Hf2MgO5 (Cmcm), (010) surface plane, 10.3 Å slab by LAK -> electron affinity 3.69 eV
Al5N3As2 (I-4m2), (100) surface plane, 7.1 Å slab by r2SCAN+rVV10 -> electron affinity 3.71 eV
β-Si3N4, (0001) surface plane, 5.8 Å slab by PBE -> electron affinity 3.79 eV; vs expt.: Si3N4 (amorphous): electron affinity = 2 eV
PtSnSe4 (P2/m), ultrathin sheet, 1-layer slab by LDA -> electron affinity 4.81 eV
CdGeN2 (R3m), (11-20) surface plane, 5.0 Å slab by PBE -> electron affinity 4.89 eV
BiSrS2F, ultrathin sheet by rSCAN -> electron affinity 4.26 eV
GeSi5 (Imm2), (010) surface, 17.4 Å film, hydrogen-capped by PBEsol -> electron affinity 3.81 eV
PtK2F6 (P-3m1), (10-10) surface plane, 15.3 Å slab by HSE06@PBE -> electron affinity 2.82 eV
zincblende SnC (F-43m), (110) surface plane, slab thickness 3.6 Å, H-passivated by PBE -> electron affinity 2.14 eV
Al2CS (R3m), (11-20) surface plane, 8.6 Å slab by PBE0@PBE -> electron affinity 3.43 eV
Y2O3 (R-3c), (0001) surface plane, 5.0 Å slab by PBE -> electron affinity 1.36 eV; vs expt.: Y2O3 (Ia-3): electron affinity = 1.84 eV
SbBr3 (C2/m), ultrathin sheet, 2 ML by PBE+D3 -> electron affinity 4.23 eV
SnO2, (100) slab, approximately 11 Å thick by PBEsol -> electron affinity 6.49 eV
ordered Sc0.5Ga0.5N (P3m1), (11-20) surface plane, 6.7 Å slab by PBEsol -> electron affinity 2.47 eV
AlIn2As3 (P3m1), (11-20) surface plane, 6.4 Å slab by HSE06 -> electron affinity 4.41 eV
2H-WS2 (P6_3/mmc), ultrathin sheet, 1-layer slab by r2SCAN+rVV10 -> electron affinity 3.95 eV; vs expt.: WS2 (R3m): electron affinity = 3.62 eV (film, 1 layer, inverse photoemission with UPS)